We ran HSE06@PBE on rhombohedral Li2TaPO6 (space group No. 148) and found that its theoretical smallest direct gap is 5.698 eV.
We ran PBE0@PBE on tetragonal AgAuF4 (silver tetrafluoroaurate) (space group No. 140) (biaxially strained by -2% in the (001) plane) and found that its theoretical smallest direct gap is 3.812 eV.
We ran HSE06@PBE on a 2D form of Sb2S3 (antimony(III) sulfide) (uniaxial Δa/a_0 = +4.8%, with a the shortest lattice vector) and found that its theoretical smallest direct gap is 1.298 eV.
We ran PBE0@PBE on orthorhombic CaSrZr2O6 (space group No. 65) and found that its theoretical smallest direct gap is 5.990 eV.
When rhombohedral Al2AsSb (space group No. 160) is calculated with PBEsol, the theoretical smallest direct gap is 0.411 eV.
When chalcopyrite AgAlSe2 (space group I-42d) is calculated with PBE0@PBE, the theoretical smallest direct gap is 2.788 eV. In the lab, it shows a band gap of 2.55 eV (chalcopyrite).
We ran HSE06@PBE on alpha-aluminium arsenate (+1.6% [0001] uniaxial strain) and found that its theoretical smallest direct gap is 5.711 eV.
We ran PBE0@PBE on rhombohedral InGaAl2O6 (space group No. 146) (biaxially strained by -3% in the (10-10) plane) and found that its theoretical smallest direct gap is 5.634 eV.
We ran r²SCAN+rVV10 on Sc4InAl2GaN8 (space group P2/m) (+2% uniaxial strain along [010], other dimensions held) and found that its theoretical smallest direct gap is 1.258 eV.
We ran HSE06 on Sn4S2TeSe (space group Pm) and found that its theoretical smallest direct gap is 1.181 eV.
When CdIn2Se4 (space group P-42m) is calculated with r²SCAN, the theoretical smallest direct gap is 1.345 eV. As measured, CdIn2Se4 (P-42m) has a smallest direct gap of 1.72 eV (photocurrent spectral response in a photoelectrochemical cell).
We ran PBEsol on zinc blende lithium bromide and found that its theoretical smallest direct gap is 4.859 eV. Experiment gives LiBr (NaCl structure, Fm-3m) a band gap of 7.95 eV.
We ran r²SCAN+D4 on trigonal Te (space group P3221) and found that its theoretical smallest direct gap is 0.360 eV. As measured, it has a band gap of 0.33 eV.
When orthorhombic In2AlN3 (space group No. 71) is calculated with TASK, the theoretical smallest direct gap is 2.338 eV.
We ran LDA on rhombohedral MgI2 (magnesium diiodide) (space group No. 166) (biaxially strained by -1.6% in the (0001) plane) and found that its theoretical smallest direct gap is 3.502 eV.
We ran HSE06@PBE on hexagonal AlBN2 (space group No. 189) (at 1 GPa) and found that its theoretical smallest direct gap is 3.844 eV.
When antiperovskite Ca3PbO (space group Pm-3m) is calculated with HSE06, the theoretical smallest direct gap is 0.387 eV.
We ran HSE06 on cubic CdGa2S4 (cadmium gallium sulfide) (space group No. 227) and found that its theoretical smallest direct gap is 2.788 eV. In experiments on CdGa2S4 (thiogallate, I-4), the smallest direct gap is 3.25 eV (300 K, forbidden transition, optical).
When rhombohedral TlAsF6 (thallium(I) hexafluoroarsenate) (space group No. 148) (in the KAsF6 lattice) is calculated with HSE06@PBE, the theoretical smallest direct gap is 5.984 eV.
We ran LDA on CuPt-ordered AlGaAs2 and found that its theoretical smallest direct gap is 0.862 eV.
When rutile-type ZrO2 (space group P42/mnm) (-2.25% biaxial strain in the (001) plane) is calculated with HSE06@PBE, the theoretical smallest direct gap is 5.643 eV. Experiment gives unstrained ZrO2 (monoclinic, P21/c) a smallest direct gap of 5.3 eV (electron energy loss spectroscopy).
We ran LDA on hexagonal LiZnSb (lithium zinc antimonide) (space group No. 186) (+1.2% [010] uniaxial strain) and found that its theoretical smallest direct gap is 0.353 eV.
We ran HSE06@PBE on hexagonal Y5AlN6 (space group No. 187) and found that its theoretical smallest direct gap is 2.280 eV.
We ran HSE06@PBE on K2NaAlF6 (space group Fm-3m) (+2% biaxial strain in the (110) plane) and found that its theoretical smallest direct gap is 9.199 eV.
When monoclinic BaAl2ZrO6 (space group No. 11) (at 1.5 GPa) is calculated with HSE06@PBE, the theoretical smallest direct gap is 4.429 eV.
When orthorhombic SrPb2Zr3O9 (space group No. 38) (in the CaPb2Zr3O9 lattice) is calculated with PBEsol, the theoretical smallest direct gap is 3.364 eV.
When hexagonal Bi2GaInO6 (space group No. 187) is calculated with PBE0@PBE, the theoretical smallest direct gap is 3.828 eV.
When monoclinic MgCdZn4O6 (space group No. 8) (under +5.4% shear between [001] and [010]) is calculated with HSE06@PBE, the theoretical smallest direct gap is 2.470 eV.
When orthorhombic SnGeO4 (space group No. 30) (biaxially strained by -3% in the (001) plane) is calculated with PBE0@PBE, the theoretical smallest direct gap is 4.287 eV.
When tetragonal InGa2B2As5 (space group No. 119) (in the InGa2B2P5 lattice) is calculated with PBEsol (remark: doubtful: the gap is so narrow that the bands may be crossed or inverted), the theoretical smallest direct gap is 0.038 eV.
We ran LDA on 15R-zinc(II) sulfide and found that its theoretical smallest direct gap is 1.987 eV. As measured, ZnS (sphalerite, F-43m) has a band gap of 3.6 eV (at Γ).
We ran r²SCAN+D3(BJ) on orthorhombic NaGe3P3 (space group No. 26) and found that its theoretical smallest direct gap is 1.650 eV.